{"compound": "GdNi", "space_group": "Cmcm, orthorhombic", "measured": "volume 20.62 Å³/atom (diffraction)", "method": "rVV10", "volume [Å³/atom]": 20.8}
{"compound": "sylvanite AgAuTe₄", "method": "PBE0", "calculated least direct gap [eV]": 1.49}
{"compound": "Li₂SO₄·H₂O", "space_group": "P2₁, monoclinic", "measured": "a = 5.448, b = 4.834, c = 8.141 Å (single crystal, 90 K, single-crystal X-ray diffraction, on the paper's own axes)", "method": "BLYP", "lattice constant a [Å]": 5.593, "lattice constant b [Å]": 4.965, "lattice constant c [Å]": 8.346, "cell angle β [degrees]": 107.48}
{"compound": "KEuGeS₄", "space_group": "P2₁, monoclinic", "measured": "volume 25.33 Å³/atom (167 K, diffraction)", "method": "PBEsol", "volume [Å³/atom]": 25.3}
{"compound": "fcc strontium", "measured": "bulk modulus 12 GPa (fcc)", "method": "PET-OMat, Reuss's bound at 300 K, on a structure that the potential relaxed and DFT didn't", "bulk modulus [GPa]": 11}
{"compound": "cerium tritelluride (CeTe₃)", "space_group": "Cmcm, orthorhombic", "method": "optB88-vdW", "remark": "in its own antiferromagnetic order", "net moment [μB/atom]": 0.00}
{"compound": "holmium manganite (HoMnO₃)", "space_group": "P6₃cm, hexagonal", "method": "r2SCAN+U, Reuss's bound at 300 K", "bulk modulus [GPa]": 162}
{"compound": "AuBe5-type ZrNi5", "space_group": "F-43m", "measured": "formation enthalpy -209.9 kJ/mol (powder, calorimetry)", "method": "BLYP", "energy of formation [eV/atom]": -0.35}
{"compound": "rocksalt argentous fluoride", "space_group": "Fm3̄m, cubic", "measured": "band gap 2.8 eV (4.8 K)", "method": "LDA", "calculated band gap [eV]": 0.00}
{"compound": "double perovskite Cs2NaFeCl6", "space_group": "Fm-3m", "method": "PBE+D3", "highest phonon at Γ with LO-TO splitting [cm⁻¹]": 280}
{"compound": "β-sodium ferrite", "measured": "NaFeO2 (R-3m): saturation moment per atom 1.25 μB (in a saturating field, pulsed-field magnetization to 25 T)", "method": "r2SCAN", "remark": "in its own antiferromagnetic order", "net moment [μB/atom]": 0.00}
{"compound": "2D layered perovskite caesium antimony iodide", "measured": "volume 45.73 Å³/atom (diffraction)", "method": "PBE+D3", "volume [Å³/atom]": 45.3}